| formula | symmetry | case | method | remark | result | expt. |
|---|---|---|---|---|---|---|
| GeSi4C | Imm2 | - | PET-OMAD-S (machine-learned potential) | - | mean atomic volume 17 Å^3/atom | - |
| rutile VO2 | - | - | GGA-PBEsol | - | a-axis lattice constant 4.539 Å; c 2.804 Å; volumetric mass density 4.769 g/cc; average distance from each atom to its closest neighbor 1.905 Å; shortest nearest-neighbor distance 1.905 Å | a = 4.549 Å (tetragonal), density 4.65 g/cm³ (tetragonal, theoretical density) |
| ordered Sn0.125Si0.375Ge0.5 | P-43m | - | PET-OMAD-S (machine-learned potential) | - | GH 33.80 GPa; VRH-averaged elastic modulus E 86.89 GPa; SiGe–SnGe mixing energy (F-43m endmembers as reference) 33.86 meV per atom; polycrystalline Poisson's ratio ν (Hill average) 0.285; Vickers hardness predicted by an empirical model 5.104 GPa; longitudinal sound speed in the polycrystalline material 5.011 km/s | - |
| CrNbO4 | I-4m2 | (100)-oriented surface, 7.7 Å thick | LDA | - | CBM depth below vacuum 5.0 eV | - |
| RuCoGaAl | P4mm | (110) surface, 8.4 Å film | GGA-PBE | - | near-Fermi-level density of states (DOS, window half-width ≈ 0.2 eV) 1.006 states/eV per atom | - |
| LaO | Fm-3m | (110) surface, 10.8 Å film | RPBE | - | calculated VBM–CBM gap 0.0 eV | bulk LaO (NaCl type, Fm-3m): band gap 0 eV (metallic, no gap) |
| orthorhombic PtSi | - | (100)-oriented surface, 11.2 Å thick | GGA-PBEsol | - | surface energy 1.8 J/m² | - |
| CdCl2 | C2/m | - | PBE+D3(BJ) | - | calculated maximum bandgap in the neighbourhood of the Fermi energy 3.426 eV; calculated energy gap between occupied and unoccupied states 3.426 eV | CdCl2 (R-3m): band gap 6.4 eV (single crystal, near-normal-incidence reflectance) |
| Al2PAs | R3m | neutral P-on-Al antisite (next to 3 As and 1 P), 28-atom cell | GGA-PBEsol | - | average nearest-neighbor outward relaxation at the defect site 0.043 Å; largest displacement magnitude among host-lattice atoms 0.099 Å | - |
| 2H-MoS2 | P63/mmc | Fe substituting for Mo, under +0.75% of biaxial strain in the (0001) plane, 1 in 8 | GGA-PBE | - | net magnetic moment of the simulation cell (spin only) 2 Bohr magnetons; maximum local spin moment 1.962 Bohr magnetons | - |
| ZrSi2-type HfSi2 | - | neutral Hf antisite on the Si site (Hf_Si) (next to 6 Hf and 2 Si), periodic cell with 30 atoms | WC | - | near-Fermi-level density of states (DOS, window half-width ≈ 0.4 eV) 0.272 states/eV per atom | - |
| rock-salt ZnO | - | (001)-oriented surface, 6.4 Å thick | PBE+D3(BJ) | - | CBM depth below vacuum 4.3 eV | ZnO (P63mc): electron affinity 4.35 eV (approximate) |
| Fe2Ni3 | Immm | - | LDA | - | net magnetic moment μ 1.4 μB per atom | Fe0.4Ni0.6 (alloy, Fm-3m): saturation moment per atom 1.45 μB |
| alpha-quartz SiO2 | P3121 | (0001) surface, 12.7 Å film | HSEsol | - | calculated smallest direct gap 5.436 eV | bulk SiO2 (P42/mnm): optical gap 8.75 eV (single crystal, 290 K, optical absorption threshold) |
| Bi4V4O15Cl | P1 | - | LDA+U | - | maximum local spin moment 0.964 Bohr magnetons | - |
| ordered NiSi0.75Ge0.25 | Pm | - | PET-OMat-S (machine-learned potential) | - | GH 58.65 GPa; VRH-averaged elastic modulus E 156.3 GPa; maximum phonon frequency at Γ (simulation cell) 393.2 1/cm; NiGe–NiSi mixing energy (Pnma endmembers as reference) 10.68 meV per atom; polycrystalline Poisson's ratio ν (Hill average) 0.333; longitudinal sound speed in the polycrystalline material 5.995 km/s | - |
| Sn2GeC2Si7 | Cm | - | GGA-PBE | - | formation energy 0.4 eV atom⁻¹ | - |
| HfN | P63/mmc | (10-10) surface, 10.8 Å film | BLYP | doubtful: it includes the strain energy of another functional's geometry | surface energy 1.5 J/m² | - |
| alpha-Ti2O3 | - | - | GGA-PBE | doubtful | near-Fermi-level density of states (DOS, window half-width ≈ 0.2 eV) 0.417 states/eV per atom | - |
| ordered WGe0.25Si1.75 | Amm2 | Zn-for-Si substitution (Zn_Si) (site 1 of 5), 1/21 substitution | r²SCAN | - | a-axis lattice constant 9.116 Å; b lattice parameter 4.559 Å; c 7.894 Å; ⟨d⟩ from the doped site to its 10 NNs 2.649 Å; relative change in volume per atom 0.376 % | - |
| In3GaSe3S | P3m1 | As-for-S substitution (As_S), 1/4 substitution | PBE+D4 | doubtful: it includes the strain energy of another functional's geometry | energy of substitution 1.9 eV | - |
| Al2O3 | R-3 | - | GGA-PBEsol | - | a-axis lattice constant 4.814 Å; c 13.45 Å | - |
| B2AlN3 | I-4m2 | - | PET-OMat-S (machine-learned potential) | - | mean atomic volume 7 Å^3/atom | - |
| chalcopyrite MgSiAs2 | - | neutral Si antisite on the Mg site (Si_Mg), 32-atom supercell, elemental reference states | BLYP | doubtful: it includes the strain energy of another functional's geometry | defect formation energy 3.0 eV | - |
| Cu2AgTaSe4 | P-42m | - | PET-OMat-S (machine-learned potential) | doubtful: the cell and its end members may not have kept one structure | Cu3TaSe4–Ag3TaSe4 mixing energy (P-43m endmembers as reference) -5.796 meV per atom | - |
| FeCoB | Ima2 | (010)-oriented surface, 10.0 Å thick | GGA-PBEsol | - | net magnetic moment μ 1.0 μB per atom | - |
| Au | Fm-3m | (110)-oriented surface, 8.7 Å thick | GGA-PBEsol | - | average distance from each atom to its closest neighbor 2.822 Å; film thickness measured between the outermost atomic centers 7.043 Å; shortest nearest-neighbor distance 2.813 Å | - |
| InAlN2 | P3m1 | neutral Al vacancy (site 2 of 2), 32-atom cell | revTPSS | doubtful: the moment doesn't fit the electron count, so bands are partly filled on this k-mesh | net magnetic moment of the simulation cell (spin only) 2.438 Bohr magnetons; maximum local spin moment 0.433 Bohr magnetons | - |
| PdTeSe | P3m1 | neutral Pd vacancy (V_Pd), 27-atom supercell, elemental reference states | r²SCAN | doubtful: it includes the strain energy of another functional's geometry | defect formation energy 1.5 eV | - |
| C2As2Te | P-3m1 | S substituting for Te, 1 in 7 | PBE+D3(BJ) | doubtful | energy of substitution -0.6 eV | - |
| Na2MgCl4 | Pbam | (100)-oriented surface, 13.7 Å thick | HSE06@PBE | - | calculated smallest direct gap 5.252 eV | - |
| ordered Mg0.6Zn0.4O | C2/m | neutral Mg antisite on the Zn site (Mg_Zn), periodic cell with 30 atoms | GGA-PBEsol | - | calculated maximum bandgap in the neighbourhood of the Fermi energy 2.731 eV; calculated energy gap between occupied and unoccupied states 2.731 eV | - |